Simulation summary

According to LDA, a (11-20) slab of InGa2B2P5 (No. 160) (3.6 Å thick film) (remark: doubtful: it includes the strain energy of another functional's geometry) has a specific surface energy of 0.53 J m⁻². According to HSE, a (1 1 0) slab of Cs2KNiF6 (No. 225) (9.4 Å thick film) has a VBM depth below vacuum of 7.07 eV. At the PET-OMat-S (machine-learned potential) level, Ba2SrCl6 (No. 71) (remark: without LO-TO splitting) shows a highest optical phonon frequency at Γ of 181 1/cm. At the HSE level, a (1 0 1) slab of BaLa2O2 (No. 139) (4.1 Å thick film) shows a calculated E_gap of 0.26 eV. According to HSE, a (1 1 0) slab of V3SiC (No. 63) (11.5 Å thick film) has a calculated E_gap of 0.00 eV. According to HSE, Ti4Rh4As3P (No. 215) has a mean atomic volume of 16.2 Å³ per atom. According to TM, Sr2Pd2Ag (No. 127) has a calculated E_gap of 0.00 eV. At the r²SCAN level, Hf3Cu (No. 123) shows a lattice constant a of 3.150 angstrom, a lattice parameter c of 7.836 angstrom, a calculated density of 12.79 g/cm³, an average nearest-neighbor distance of 2.896 angstrom and a minimum distance between any two atoms of 2.821 angstrom. According to GGA-PBEsol, a (11-20) slab of RbBrF2 (No. 166) (6.8 Å thick film) has an electron affinity (EA) of 2.99 eV. According to r²SCAN, Sc replacing Mg in layered hexagonal MgMoN2 (dopant: Sc, 25%) has a lattice constant a of 2.931 angstrom and a volume change per atom of 2.131 %. Experimentally, InBi (P4/nmm) has a volume of 29.88 Å³/atom (diffraction). At the r²SCAN level, indium bismuthide (No. 129) (remark: doubtful: it relaxed to a cell whose proportions differ from the given one's by over 8%) shows a mean atomic volume of 31.6 Å³ per atom. According to r²SCAN, a neutral Sr vacancy in SrPtZn (No. 129) (24-atom supercell) has an electronic density of states near the Fermi level (within about 0.4 eV) of 0.320 states/eV per atom. According to WC, a (0 1 0) slab of Rb2MgZn2Se4 (No. 12) (8.0 Å thick film) has a VBM depth below vacuum of 4.45 eV. Measurements on undoped MgSiO3 (enstatite, Pbca) find a band gap of 8.8 eV (300 K, normal-incidence specular reflectance). According to mBJ, Se substituting for Mg in MgSiO3 post-perovskite (Cmcm) (8.33% Se) has a calculated largest spacing between adjacent energy levels near the Fermi level of 3.548 eV and a calculated energy gap between occupied and unoccupied states of 2.279 eV. According to HISS, a (10-10) slab of MgSc4PtCu2 (No. 166) (5.4 Å thick film) has a calculated E_gap of 0.00 eV. According to r²SCAN, the (001) surface of Ca3CrN3 (Cmcm) (7.5 Å film) has a maximum spin magnetic moment on a single atom of 0.742 μB.